Simulation summary

At the DFT (LDA) level, MnP-type PdSi (Pnma) (-3% biaxial strain in the (001) plane) shows a volume of 14.0 Å³ per atom. Measurements on unstrained PdSi (Pnma) find a volume of 14.65 Å³/atom (diffraction).
At the hybrid DFT (HSE06) level, Ag2SnSb (R3m) shows a density of states within about 0.2 eV of the Fermi level of 0.343 states/eV per atom and a mean Fermi velocity of 9.324 10⁵ m/s.
According to DFT (r2SCAN), tetragonal AgLaTe (P4/nmm, #129) has an energy of formation of -1.04 eV per atom.
According to DFT (PBEsol), TaMnIrAl (F-43m) (+1.5% uniaxial strain along [111], other dimensions held) (remark: without LO-TO splitting) has a top optical phonon of 314 cm⁻¹.
According to PET-OMAD-S (machine-learned potential), orthorhombic InAgSr (Imm2, #44) has a shear modulus (Hill average) of 17.97 GPa, a Young's modulus (Hill average) of 47.20 GPa, a Poisson's ratio (Hill average) of 0.313, a longitudinal speed of sound in a polycrystal of 3.200 km/s, a transverse speed of sound in a polycrystal of 1.669 km/s and an elastic Debye temperature of 186.2 K.
According to hybrid DFT (HSE06), orthorhombic Ag$_{2}$GeS$_{2}$Te (Cmc2$_{1}$, #36) has a longest distance from S to its first shell of neighbours of 2.578 Å.
According to DFT (r2SCAN), monoclinic Ni$_{2}$Pt$_{2}$Mn (C2/m, #12) (remark: not the ground state) has a density of 14.03 g/cm³, a mean distance to the nearest neighbour of 2.607 Å, a lattice constant a of 8.315 Å, a lattice constant b of 3.787 Å, a lattice constant c of 5.910 Å and a β of the conventional cell of 134.3 °.
At the r2SCAN+rVV10 level, monoclinic Hf$_{2}$VS$_{2}$Se$_{4}$ (C2, #5) shows a lowest optical phonon at the zone centre (negative if imaginary) of 51.95 cm⁻¹.
At the DFT (PBEsol) level, hexagonal Al$_{2}$Pd (P$\bar{6}$2m, #189) shows a bulk modulus of 131 GPa.
According to DFT (PBEsol), Y2C electride (R-3m) has an elastic Debye temperature of 284.9 K.
At the DFT (PBEsol) level, LiCd2GaS4 (I-42m) (+3% biaxial strain in the (001) plane, other dimensions held) (remark: without LO-TO splitting) shows a top optical phonon of 319 cm⁻¹.
At the vdW-DF3-opt1 level, Sc4PdAg3 (P4/mmm) shows a computed band gap of 0.00 eV.
According to r2SCAN+D3(BJ), rhombohedral SiP (silicon monophosphide) (R3m, #160) has a lattice constant a of 3.507 Å, a lattice constant c of 22.89 Å, a density of 2.413 g/cm³, a mean distance to the nearest neighbour of 2.257 Å and a mean distance from Si to its 4 nearest neighbours of 2.282 Å. In experiments on SiP (Cmc21), the density is 2.4 g/cm³ (powder).
At the PBEsol on HSE06 bands + SOC level, cubic RuTiLiP (F$\bar{4}$3m, #216) shows an electron mobility at 300 K (mean over directions) of 74.46 cm²/(V s) and a hole mobility at 300 K (mean over directions) of 82.00 cm²/(V s).
According to PET-MAD-S 1.6 (machine-learned potential), orthorhombic Pt$_{2}$Zr (Immm, #71) has a lowest optical phonon at the zone centre (negative if imaginary) of 73.53 cm⁻¹.
At the HSEsol level, tetragonal SnCaAg$_{2}$S$_{4}$ (I$\bar{4}$2m, #121) shows a computed smallest direct gap of 2.024 eV.
At the hybrid DFT (HSE06) level, Ca2BiSb2 (Immm) shows a computed band gap of 0.00 eV.
At the hybrid DFT (HSE06) level, tetragonal AlGa$_{3}$La (I4mm, #107) shows a density of states within about 0.2 eV of the Fermi level of 0.285 states/eV per atom.
According to rVV10, LuBi3O4Br4 (I4mm) has a hole mass (harmonic mean over directions) of 1.285 m_e, a shear modulus (Hill average) of 23.55 GPa, a Young's modulus (Hill average) of 59.48 GPa, a highest zone-centre vibration of the computed cell of 520.0 cm⁻¹, an energy of mixing from LuOBr and BiOBr in the P4/nmm structure of 13.03 meV/atom and a Poisson's ratio (Hill average) of 0.263.
At the hybrid DFT (HSE06) level, monoclinic Li$_{3}$Fr$_{2}$Cl$_{5}$ (C2/m, #12) shows a computed smallest direct gap of 6.053 eV.
At the DFT (PBEsol) level, cubic K$_{2}$SiCl$_{6}$ (Fm$\bar{3}$m, #225) shows a volume of 24.6 Å³ per atom.
According to MS1, WAl (P4/nmm) has a volume of 15.3 Å³ per atom.
At the DFT (r2SCAN) level, monoclinic NaICl$_{2}$ (C2/c, #15) shows a computed smallest direct gap of 1.984 eV.
According to DFT (r2SCAN), Hf3RuCN3 (Pm-3m) has a density of 12.50 g/cm³, a mean distance to the nearest neighbour of 2.255 Å, a lattice constant a of 4.510 Å and a mean distance from the Ru site to its 6 nearest neighbours of 2.255 Å.